Calculated properties

rock-salt NaCl (space group Fm-3m); r2SCAN0; TD 329 K; vs experiment: Debye temperature = 308 K (calorimetric)
RuIn3 (space group P4_2/mnm, tetragonal), using the r²SCAN-relaxed structure; G₀W₀@PBE; theoretical bandgap 0.46 eV
rock-salt RbI; rev-vdW-DF2; TO(Γ) frequency 79.0 1/cm; vs experiment: zone-centre TO phonon = 75 cm⁻¹ (infrared reflectivity oscillator fit)
stannite Cu2ZnGeSe4 (space group I-42m, tetragonal); GGA-PBEsol; mean atomic volume 21.4 A^3/atom; vs experiment: volume = 21.73 Å³/atom (diffraction)
spinel Ag2WO4, using the r²SCAN-relaxed structure; HISS; theoretical bandgap 4.13 eV; vs experiment: band gap = 3.21 eV (powder, diffuse reflectance)
La5Si3 (space group I4/mcm); revPBE+D3; spin magnetic moment of La 0.00 μ_B
TaCl4 (space group C2/m, monoclinic); B3LYP; theoretical bandgap 2.73 eV
geikielite (MgTiO3), using r2SCAN+D4 cell and atomic positions; r²SCAN; ion-clamped dielectric constant 4.38
K2EuGeSe5 (space group P2_1/c, monoclinic); optB88-vdW; ΔHf -1.10 eV/atom
chalcopyrite TlCuSe2; vdW-DF2; mean atomic volume 29.7 A^3/atom; vs experiment: volume = 24.81 Å³/atom (diffraction)
trirutile CoTa2O6; HSE06+D3 (remark: D3 may have made this false); a-axis lattice constant 4.719 angstrom; cell length c 9.101 angstrom; vs experiment: a = 4.74, c = 9.18 Å (tetragonal, FeTa2O6 type)
double perovskite Sr2InNbO6 (space group P2_1/c, monoclinic); LDA; static dielectric constant ε0 23.8; vs experiment: Sr2InNbO6 (phase not stated): static permittivity = 26 (ceramic, microwave frequency)
ZrSiS (space group P4/nmm); LDA; longitudinal elastic wave velocity 7.42 km s⁻¹; transverse sound speed cT 4.44 km s⁻¹; TD 575 K
Sr2YbNbO6 (space group P21/c); r²SCAN (remark: in its own antiferromagnetic order); net spin moment 0.00 μB/atom
HfAu2 (space group I4/mmm); r2SCAN+D3; a-axis lattice constant 3.532 angstrom; cell length c 8.693 angstrom; vs experiment: a = 3.527, c = 8.663 Å (MoSi2 type)
In2BP3O12 (space group P6_3/m, hexagonal); HSEsol; ΔHf -2.29 eV/atom
Ruddlesden-Popper Sr2TiO4 (space group I4/mmm, tetragonal); AM05; theoretical smallest direct gap 2.13 eV
Ruddlesden-Popper Ba3Zr2S7 (space group P4_2/mnm, tetragonal); BLYP; mean atomic volume 28.4 A^3/atom; vs experiment: volume = 26.32 Å³/atom (153 K, diffraction)
hexagonal Mn3Ge; revPBE; spin magnetic moment of Mn 2.01 μ_B; vs experiment: ordered moment = 2.4 μB (D0_19, for Mn, 77 K, composition Mn3.4Ge)
cubic GeTe; r2SCAN+D4; mean atomic volume 26.3 A^3/atom; vs experiment: volume = 26.81 Å³/atom (diffraction)
tetragonal CsPb2Br5 (space group I4/mcm, tetragonal), geometry: r2SCAN-rVV10; HISS; theoretical smallest direct gap 4.44 eV
cubic Sc2O3, using the r²SCAN-relaxed structure; G₀W₀@r2SCAN; theoretical bandgap 6.51 eV; vs experiment: band gap = 5.7 eV
α-Sr3(PO4)2 (space group R-3m); vdW-DF2; ΔHf -3.08 eV/atom; vs experiment: formation enthalpy = -987.3 kcal/mol (298 K)
PdH (space group Fm-3m); rev-vdW-DF2; elastic stiffness c33 211 GPa; elastic stiffness c44 60.1 GPa; elastic stiffness c66 60.1 GPa
alpha-Sn; revPBE; elastic stiffness c33 52.2 GPa; elastic stiffness c44 25.5 GPa; elastic stiffness c66 25.5 GPa; vs experiment: C44 = 36 GPa (gray tin (α), single crystal)
spinel HgCr2S4; LDA; ΔHf -0.55 eV/atom
YAuGe (space group P6_3mc, hexagonal); GGA-PBEsol; longitudinal elastic wave velocity 4.23 km s⁻¹; transverse sound speed cT 2.32 km s⁻¹; TD 282 K; vs experiment: Debye temperature = 289 K (calorimetric, T^3 term of the low-temperature specific heat)
rock-salt KI; HSEsol; theoretical bandgap 4.87 eV; vs experiment: band gap = 6.2 eV (B1 (NaCl-type))
griceite (LiF); PET-OMat, Reuss's bound at 300 K, on a structure that the potential relaxed and DFT didn't; B0 58 GPa; vs experiment: bulk modulus = 67.1 GPa
rutile TiO2 (space group P42/mnm); vdW-DF-cx; theoretical bandgap 1.86 eV; vs experiment: band gap = 3.05 eV (rutile, approximate)
LuFe2O4 (space group R-3m); B3LYP; spin magnetic moment of Fe 3.65 μ_B
CsCuZrS3 (space group Cmcm); PBE0; mean atomic volume 24.1 A^3/atom